First-principles data

β-Na3AlF6 in Immm, no. 71
functional: r2SCAN + spin-orbit coupling
r2SCAN gap with the coupling: 7.02 eV

triclinic C13H13F3N2O2 in P-1, no. 2
functional: r2SCAN + spin-orbit coupling
r2SCAN gap with the coupling: 3.37 eV

monoclinic Mg3(AsO4)2·8H2O in C2/m, no. 12
functional: r2SCAN + spin-orbit coupling
r2SCAN gap with the coupling: 5.12 eV

tetragonal YScOSe2 in P4/nmm, no. 129
functional: r2SCAN + spin-orbit coupling
r2SCAN gap with the coupling: 0.07 eV

cubic Rb2MgGeCl6 in Fm-3m, no. 225
functional: r2SCAN + spin-orbit coupling
r2SCAN gap with the coupling: 3.47 eV

tetragonal As2O5
functional: r2SCAN + spin-orbit coupling
r2SCAN gap with the coupling: 2.44 eV

monoclinic K4Sr2TiP4 in Cc, no. 9
functional: r2SCAN + spin-orbit coupling
r2SCAN gap with the coupling: 1.72 eV

tetragonal SrGa2Te4 in I422, no. 97
functional: r2SCAN + spin-orbit coupling
r2SCAN gap with the coupling: 0.39 eV
lab value: SrGa2Te4 (I4/mcm): band gap = 0.93 eV (powder, 295 K, diffuse reflectance)